First-principles data

Calculations on neutral selenium on the mercury site (Se_Hg) in CdHgSSe [P3m1, no. 156] (supercell size: 36 atoms) with HSE06 yield a computed widest gap near the Fermi level of 1.051 eV and a computed gap between filled and empty levels of 1.051 eV. Calculations on Sr6SnPbO2 [Fm-3m, no. 225] with MACE-MPA-0 (machine-learned potential) yield a formation energy of -1.54 eV per atom. With HSE06, we obtain for AgVOSe [Pmm2, no. 25] a largest spin moment on one atom of 1.894 μB. With optB88-vdW, we obtain for Te substituting for Br in Li3Cl2Br [C2/m] (1 in 5) a net spin moment of the cell of 1 μB and a largest spin moment on one atom of 0.623 μB. Calculations on a KAgSb2S4(100) slab [C2, no. 5] (6.8 Å thick film) with PBE+D4 yield an ionization energy of 4.85 eV. Calculations on B substituting for C (site 1 of 2) in Si5C2Ge3 [Cm] (1 in 6) with PBEsol yield a lattice constant a of 6.157 Å, a lattice constant b of 3.557 Å, a lattice constant c of 15.31 Å, a mean distance from the doped site to its 4 nearest neighbours of 2.118 Å and a change in volume per atom of 0.956 %. Calculations on MnCuIn4 [I422] with PET-OMat-S (machine-learned potential) (remark: not the ground state) yield a volume of 20.2 Å³ per atom. Calculations on a 2D form of CNH6F [R3m, no. 160] (2-layer slab) with r²SCAN+D3(BJ) (remark: doubtful) yield an electron affinity of 4.48 eV. Calculations on the (10-10) surface of Pt2CuAl6 [P-3m1] (14.3 Å film) with PBE yield a surface energy of 1.51 J/m². Calculations on a delta′-Ti2N(001) slab (11.0 Å thick film) with PBE yield a density of states within about 0.2 eV of the Fermi level of 0.601 states/eV per atom. With mBJ, we obtain for Zn substituting for B in BN [F-43m] (12.5% Zn) (remark: doubtful) a net spin moment of the cell of 1 μB. In experiments on WMoS2Se2 (alloy, P63/mmc), the optical gap is 1.74 eV (nanostructure, UV-Vis absorbance). With PBE+D3(BJ), we obtain for a chlorine substitutional on selenium (Cl_Se) (site 1 of 4) in WMoS2Se2 [P3m1, no. 156] (8.33% Cl doping) a computed widest gap near the Fermi level of 0.239 eV and a computed gap between filled and empty levels of 0.000 eV. With PBE+D3(BJ), we obtain for a sheet of WMo3SeTe7 [Pm] (2 layers) a work function of 4.38 eV. Calculations on a neutral Al vacancy (site 1 of 6) in Al6P2AsSb3 [Pmm2] (24-atom cell, from the pure elements) with r²SCAN yield a formation energy of 4.70 eV. Calculations on ordered AlAs0.75P0.25 [P-43m, no. 215] with RPBE yield an electron effective mass of 0.32 electron masses. With WC, we obtain for AgTeSe2 [I4/mmm] (remark: doubtful: it includes the strain energy of another functional's geometry) a formation energy of -0.02 eV per atom. With PET-OMat-S (machine-learned potential), we obtain for CoAl3 [R-3m, no. 166] a lowest optical phonon at the zone centre (negative if imaginary) of 116.0 cm⁻¹. With PBE, we obtain for a neutral missing niobium atom (v_Nb) in Ti2NbN3 [Immm, no. 71] (relative to the pure elements, supercell of 30 atoms) a formation energy of 1.41 eV. With PBE+D3(BJ), we obtain for an antimony substitutional on tellurium (Sb_Te) in moncheite (PtTe2) (8.33% Sb doping) a lattice constant a of 4.046 Å, a lattice constant c of 5.087 Å, a mean distance from the doped site to its 3 nearest neighbours of 2.697 Å and a change in volume per atom of -0.499 %. With LDA (VWN), we obtain for NbC [Immm, no. 71] a density of states within about 0.4 eV of the Fermi level of 0.371 states/eV per atom. Experiment gives MoTe2 (P63/mmc) an electron affinity of 4.14 eV (film, 5.6 nm, UPS valence edge combined with the Tauc gap). With HSE06@PBE, we obtain for a 2D form of 3R-MoTe2 (1L) an electron affinity of 3.39 eV. Calculations on a 2D form of NbSSe [P63mc, no. 186] (2-layer slab) with PBE+D3(BJ) yield a density of states within about 0.2 eV of the Fermi level of 0.875 states/eV per atom. Calculations on a LiPd2Cu(110) slab [Fm-3m, no. 225] (6.4 Å thick film) with PBE yield a surface energy of 1.21 J/m². Calculations on a FeNi3ZnAl3(110) slab [P4mm, no. 99] (6.2 Å thick film) with PBE yield a mean distance to the nearest neighbour of 2.449 Å, a distance between the film's outermost nuclei of 4.471 Å and a shortest distance between two atoms of 2.384 Å. When CoGe (P213) is measured, the band gap is 0 eV (metallic, no gap). Calculations on cubic CoGe with SCAN yield a computed band gap of 0.00 eV. Calculations on a tungsten substitutional on scandium (W_Sc) (site 3 of 3) in Sc6InAlC2 [P4/mmm, no. 123] (1-in-18 replacement) with PET-OMAD-S (machine-learned potential) yield a substitution energy of 1.62 eV. Calculations on neutral tin on the scandium site (Sn_Sc) in half-Heusler ScAuSn (supercell size: 24 atoms) with PBEsol yield a mean outward shift of the defect site's first shell of neighbours of 0.041 Å and a largest shift of a host atom of 0.041 Å. With PET-MAD-S 1.6 (machine-learned potential), we obtain for a titanium substitutional on tantalum (Ti_Ta) in Ta2O5 [Cmmm, no. 65] (doped at 1 in 12, biaxially strained by +0.8% in the (001) plane) a substitution energy of 1.37 eV. With SevenNet-0+D3(BJ) (machine-learned potential), we obtain for ordered Sb2Se1.5Te1.5 [Cm, no. 8] a volume of 28.8 Å³ per atom. Calculations on SiC3 [Imm2, no. 44] with Tersoff (force field) yield a transverse speed of sound in a polycrystal of 11.77 km/s and an elastic Debye temperature of 1904 K. With MACE-MPA-0 (machine-learned potential), we obtain for B2 TiZn [Pm-3m, no. 221] a volume of 15.5 Å³ per atom. With r²SCAN, we obtain for a neutral K interstitial in KCoO2 [Cmme] (32-atom cell, from the pure elements) (remark: doubtful: it includes the strain energy of another functional's geometry) a formation energy of 2.47 eV.